## Sn5SiGe6 (space group P3m1), -1% biaxial strain in the (0001) plane
r²SCAN results
lattice parameter a: 4.224 Å
unit cell dimension c: 21.02 Å
crystal density: 5.404 g/cm^3
mean nearest-neighbour distance: 2.545 Å
shortest center-to-vertex distance in the Si coordination polyhedron: 2.538 Å
longest Si–neighbour distance in the first coordination sphere: 2.607 Å

## Rh7Sn3 (space group C2/m)
r²SCAN results
lattice parameter a: 14.27 Å
b-axis lattice constant: 4.047 Å
unit cell dimension c: 5.578 Å
crystal density: 11.52 g/cm^3
mean nearest-neighbour distance: 2.701 Å
β (conventional cell): 105.6 °

## Mg2NiPdO6 (space group R3)
HSE06 results
lattice parameter a: 4.993 Å
unit cell dimension c: 13.64 Å
crystal density: 5.241 g/cm^3
mean nearest-neighbour distance: 1.903 Å

## Cd5ZnSSe5 (space group P3m1), -1% biaxial strain in the (0001) plane
HSE06 results
lattice parameter a: 4.215 Å
unit cell dimension c: 21.18 Å
crystal density: 5.373 g/cm^3
mean nearest-neighbour distance: 2.584 Å
shortest center-to-vertex distance in the S coordination polyhedron: 2.510 Å
longest S–neighbour distance in the first coordination sphere: 2.547 Å

## Ni4BSi (space group P4/mmm)
r²SCAN results
lattice parameter a: 3.527 Å
unit cell dimension c: 5.160 Å
crystal density: 7.079 g/cm^3
mean nearest-neighbour distance: 2.144 Å

## Sc6WO12 (space group R-3), at 4.5 GPa
r²SCAN results
lattice parameter a: 9.193 Å
unit cell dimension c: 8.690 Å
crystal density: 5.056 g/cm^3
mean nearest-neighbour distance: 1.988 Å
shortest center-to-vertex distance in the O coordination polyhedron: 1.919 Å
longest O–neighbour distance in the first coordination sphere: 2.199 Å
measured: Sc6WO12 (R-3) at ambient pressure: a = 9.321, c = 8.82 Å (diffraction)

## anti-ThCr2Si2-type Er2BiO2 (space group I4/mmm), at 2.5 GPa
PBEsol results
lattice parameter a: 3.772 Å
unit cell dimension c: 13.36 Å
crystal density: 10.05 g/cm^3
mean nearest-neighbour distance: 2.442 Å
⟨d_NN⟩ (Er site, 4-fold coordination): 2.181 Å
measured: Er2BiO2 (I4/mmm) at ambient pressure: a = 3.845 Å (powder)

## palmierite-type barium orthovanadate, -1% biaxial strain in the (0001) plane
HSE06 results
lattice parameter a: 5.751 Å
unit cell dimension c: 21.39 Å
crystal density: 5.219 g/cm^3
mean nearest-neighbour distance: 1.921 Å
shortest center-to-vertex distance in the V coordination polyhedron: 1.688 Å
longest V–neighbour distance in the first coordination sphere: 1.706 Å
measured: unstrained Ba3V2O8 (hexagonal, R-3m): density 5.14 g/cm³ (298 K); unstrained Ba3V2O8 (R-3m): a = 5.781, c = 21.289 Å (powder X-ray diffraction)

## AsTe2 (space group C2/m)
r²SCAN results
lattice parameter a: 15.10 Å
b-axis lattice constant: 4.018 Å
unit cell dimension c: 6.265 Å
crystal density: 6.151 g/cm^3
mean nearest-neighbour distance: 2.695 Å
β (conventional cell): 110.3 °

## brannerite-type zinc metavanadate, -3% biaxial strain in the (010) plane
r²SCAN results
lattice parameter a: 8.983 Å
b-axis lattice constant: 3.572 Å
unit cell dimension c: 6.377 Å
crystal density: 4.609 g/cm^3
mean nearest-neighbour distance: 1.743 Å
shortest center-to-vertex distance in the O coordination polyhedron: 1.664 Å
measured: ZnV2O6 (C2/m): a = 9.245, b = 3.528, c = 6.573 Å (powder XRD, on the paper's own axes); unstrained ZnV2O6 (C2): density 4350 kg/m³

## CdHfO3 (cadmium hafnate) (space group R-3), at 6 GPa
r²SCAN results
lattice parameter a: 5.470 Å
crystal density: 8.894 g/cm^3
mean nearest-neighbour distance: 2.059 Å
⟨d_NN⟩ (Hf site, 6-fold coordination): 2.074 Å

## Zr2Co2Ni (space group Immm)
r²SCAN results
lattice parameter a: 3.954 Å
b-axis lattice constant: 5.032 Å
unit cell dimension c: 7.488 Å
crystal density: 8.004 g/cm^3
mean nearest-neighbour distance: 2.425 Å
shortest center-to-vertex distance in the Co coordination polyhedron: 2.274 Å

## CrB-type tantalum monoboride, +0.5% biaxial strain in the (001) plane
r²SCAN results
lattice parameter a: 3.298 Å
b-axis lattice constant: 8.736 Å
unit cell dimension c: 3.148 Å
crystal density: 14.04 g/cm^3
mean nearest-neighbour distance: 2.143 Å
shortest center-to-vertex distance in the Ta coordination polyhedron: 2.400 Å
measured: TaB (Cmcm): a = 3.275, b = 8.66, c = 3.153 Å (on the paper's own axes); unstrained TaB (orthorhombic, Cmcm): density 14.2 g/cm³ (298 K)

## Fe3Ni (space group Immm), at 8 GPa
PBEsol results
lattice parameter a: 2.856 Å
b-axis lattice constant: 3.865 Å
unit cell dimension c: 7.711 Å
crystal density: 8.827 g/cm^3
mean nearest-neighbour distance: 2.381 Å
shortest center-to-vertex distance in the Fe coordination polyhedron: 2.374 Å

## Fe4Ti3Si (space group Im-3m), at 15 GPa
r²SCAN results
lattice parameter a: 5.649 Å
crystal density: 7.279 g/cm^3
mean nearest-neighbour distance: 2.446 Å
shortest center-to-vertex distance in the Ti coordination polyhedron: 2.446 Å
longest Ti–neighbour distance in the first coordination sphere: 2.446 Å
ΔV/V_0: -5.777 %

## BiTeS (space group C2/m), +2% biaxial strain in the (001) plane
PBEsol results
lattice parameter a: 15.12 Å
b-axis lattice constant: 4.351 Å
unit cell dimension c: 5.672 Å
crystal density: 6.627 g/cm^3
mean nearest-neighbour distance: 2.714 Å
shortest center-to-vertex distance in the S coordination polyhedron: 2.621 Å

## C26H20N2O4S4 (space group C2/c)
rVV10 results
lattice parameter a: 7.295 Å
b-axis lattice constant: 7.726 Å
unit cell dimension c: 42.58 Å
crystal density: 1.532 g/cm^3
mean nearest-neighbour distance: 1.223 Å
β (conventional cell): 92.91 °
measured: a = 7.471, b = 7.748, c = 43.819 Å (293 K, X-ray diffraction, on the paper's own axes)

## GeBiTe3 (space group P2_1/m)
r²SCAN+rVV10 results
lattice parameter a: 7.214 Å
b-axis lattice constant: 4.201 Å
unit cell dimension c: 10.42 Å
crystal density: 7.076 g/cm^3
mean nearest-neighbour distance: 2.881 Å
β (conventional cell): 99.22 °

## RhCu5 (space group C2/m)
r²SCAN results
lattice parameter a: 7.992 Å
b-axis lattice constant: 3.664 Å
unit cell dimension c: 5.122 Å
crystal density: 9.731 g/cm^3
mean nearest-neighbour distance: 2.528 Å
β (conventional cell): 106.8 °

## La2Ir3GaSi4 (space group P-4m2), at 1.5 GPa
r²SCAN results
lattice parameter a: 4.223 Å
unit cell dimension c: 9.998 Å
crystal density: 9.655 g/cm^3
mean nearest-neighbour distance: 2.590 Å

## InAlPAs (space group P3m1), -1.5% uniaxial strain along [1-100]
HSE06 results
lattice parameter a: 4.031 Å
unit cell dimension c: 6.751 Å
crystal density: 4.287 g/cm^3
mean nearest-neighbour distance: 2.466 Å
shortest center-to-vertex distance in the As coordination polyhedron: 2.451 Å
longest As–neighbour distance in the first coordination sphere: 2.564 Å

## MnFePd2Ni4 (space group P4/mmm)
PBEsol results
lattice parameter a: 3.641 Å
unit cell dimension c: 7.206 Å
crystal density: 9.706 g/cm^3
mean nearest-neighbour distance: 2.549 Å
shortest center-to-vertex distance in the Ni coordination polyhedron: 2.541 Å
longest Ni–neighbour distance in the first coordination sphere: 2.582 Å

## Ca4GeTe2S3 (space group C2)
HSE06 results
lattice parameter a: 13.25 Å
b-axis lattice constant: 6.063 Å
unit cell dimension c: 9.377 Å
crystal density: 3.629 g/cm^3
mean nearest-neighbour distance: 2.768 Å
β (conventional cell): 134.8 °

## InMgSb (space group R3m), -1.2% biaxial strain in the (0001) plane
r²SCAN results
lattice parameter a: 4.393 Å
unit cell dimension c: 29.46 Å
crystal density: 5.280 g/cm^3
mean nearest-neighbour distance: 2.955 Å
shortest center-to-vertex distance in the Sb coordination polyhedron: 2.923 Å
longest Sb–neighbour distance in the first coordination sphere: 3.237 Å

## Co2Pt2NiAl5 (space group Amm2), -1.2% uniaxial strain along [010]
PBEsol results
lattice parameter a: 2.983 Å
b-axis lattice constant: 4.103 Å
unit cell dimension c: 20.67 Å
crystal density: 9.212 g/cm^3
mean nearest-neighbour distance: 2.477 Å
shortest center-to-vertex distance in the Pt coordination polyhedron: 2.538 Å

## VMo4Sn (space group Cmmm)
r²SCAN results
lattice parameter a: 4.429 Å
b-axis lattice constant: 13.22 Å
unit cell dimension c: 3.277 Å
crystal density: 9.575 g/cm^3
mean nearest-neighbour distance: 2.719 Å
shortest center-to-vertex distance in the Mo coordination polyhedron: 2.700 Å

## NaScS2 (space group P6_3/mmc)
PBEsol results
lattice parameter a: 3.714 Å
unit cell dimension c: 13.30 Å
crystal density: 2.761 g/cm^3
mean nearest-neighbour distance: 2.647 Å

## Hf3PtS6Se2 (space group C2/m)
r²SCAN+rVV10 results
lattice parameter a: 24.13 Å
b-axis lattice constant: 3.638 Å
unit cell dimension c: 6.206 Å
crystal density: 6.797 g/cm^3
mean nearest-neighbour distance: 2.503 Å
β (conventional cell): 104.2 °

## TiPd2Ag4 (space group C2/m), at 10 GPa
r²SCAN results
lattice parameter a: 9.232 Å
b-axis lattice constant: 3.723 Å
unit cell dimension c: 6.271 Å
crystal density: 10.73 g/cm^3
mean nearest-neighbour distance: 2.678 Å
shortest center-to-vertex distance in the Ti coordination polyhedron: 2.636 Å

## VHf2SeS5 (space group Cm)
rVV10 results
lattice parameter a: 6.216 Å
b-axis lattice constant: 10.73 Å
unit cell dimension c: 5.865 Å
crystal density: 5.493 g/cm^3
mean nearest-neighbour distance: 2.472 Å
β (conventional cell): 90.55 °

## Nd2FeCoO6 (space group P4/mmm)
PBEsol results
lattice parameter a: 3.767 Å
unit cell dimension c: 7.444 Å
crystal density: 7.851 g/cm^3
mean nearest-neighbour distance: 2.017 Å
shortest center-to-vertex distance in the Fe coordination polyhedron: 1.871 Å
longest Fe–neighbour distance in the first coordination sphere: 1.883 Å

## Sc3As2Se (space group P6_3/mmc)
r²SCAN results
lattice parameter a: 3.868 Å
unit cell dimension c: 19.15 Å
crystal density: 4.867 g/cm^3
mean nearest-neighbour distance: 2.706 Å
shortest center-to-vertex distance in the Se coordination polyhedron: 2.839 Å
longest Se–neighbour distance in the first coordination sphere: 2.839 Å